First-principles data

## monoclinic Hf2NbNiSi4 [Pm]
MACE-MPA-0 (machine-learned potential) results
wavenumber of the lowest-lying optical phonon at the Brillouin zone centre (negative if imaginary): 87.73 1/cm

## trigonal HfTe2 [P-3m1], biaxially strained by +2% in the (0001) plane, cell otherwise fixed
PBE+rVV10L results
density of states N(E) averaged over approximately E_F ± 0.2 eV: 0.241 states/eV per atom
average Fermi velocity: 4.006 10⁵ m/s
strain energy per atom: 5.873 meV/atom
⟨σ_∥⟩ (tension positive): 1.567 GPa

## rock-salt HfC [Fm-3m]
SCAN results
density of states N(E) averaged over approximately E_F ± 0.2 eV: 0.125 states/eV per atom

## trigonal In2AlAs3 [P3m1]
PET-OMat-S (machine-learned potential) results
Voigt–Reuss–Hill shear modulus: 28.97 GPa
VRH-averaged elastic modulus E: 73.57 GPa
elastic stiffness c11: 96.40 GPa
elastic stiffness c12: 34.21 GPa
elastic stiffness c13: 28.40 GPa
elastic stiffness c33: 105.2 GPa

## trigonal Co3Al [P-3m1]
EAM (force field) results
volume: 12.2 Å3/atom

## zinc-blende InSb [F-43m]
PBEsol results
energy difference ΔE with respect to the wurtzite phase: -11.71 meV/atom

## hexagonal Ag2O [P-3m1]
PBE results
N(E_F): 0.695 states/eV per atom
average Fermi velocity: 3.495 10⁵ m/s

## ferroelectric LiTaO3 [R3c]
PET-MAD-S 1.6 (machine-learned potential) results
elastic stiffness c44: 91.53 GPa
Poisson's ratio (Voigt–Reuss–Hill average): 0.216
v_L (polycrystal): 5.729 km/s
polycrystalline transverse sound velocity: 3.450 km/s
θ_D from the mean sound velocity: 519.1 K
observed: C44 = 95.2 GPa (at constant electric field, at about 296 K, from ultrasonic velocities, on a single crystal), Poisson's ratio = 0.207 (trigonal, 298 K, Hill average of measured adiabatic single-crystal elastic constants), longitudinal speed of sound = 6.2 km/s (single crystal), transverse speed of sound = 3.6 km/s, Debye temperature = 452 K (single crystal, diffraction)

## β-quartz GeO2
PBEsol results
volume: 16.7 Å3/atom
observed: GeO2 (P42/mnm): volume = 9.21 Å³/atom (diffraction)

## Li3ScGa2S6, nanosheet
PET-OMat-S (machine-learned potential) results
formation energy per atom: -1.06 eV per atom

## rhombohedral Ru5Mo3 [R32]
PET-OMat-S (machine-learned potential) results
remark: without LO-TO splitting
ω_max(Γ): 261 1/cm

## cubic Se [Pm-3m], input structure in space group R-3m
LDA results
bulk modulus K: 87 GPa
observed: Se (P3121): bulk modulus = 8.3 GPa (298 K)

## NaCl-type BAs
PET-MAD-S 1.6 (machine-learned potential) results
volume: 12.0 Å3/atom
observed: BAs (F-43m): volume = 13.63 Å³/atom (diffraction)

## YInGa4N6 [Cm], +2.4% biaxial strain in the (010) plane
HSE06@PBE results
computed E_g (direct): 2.244 eV

## wurtzite GaN
PET-OMAD-S (machine-learned potential) results
bulk modulus K: 182 GPa
observed: bulk modulus = 188 GPa (hexagonal)

## beta-H2CdO2, [0001] axis strained uniaxially by -0.5%
MACE-MPA-0+D3(BJ) (machine-learned potential) results
strain energy per atom: 0.040 meV/atom
uniaxial normal stress (compression negative): -0.265 GPa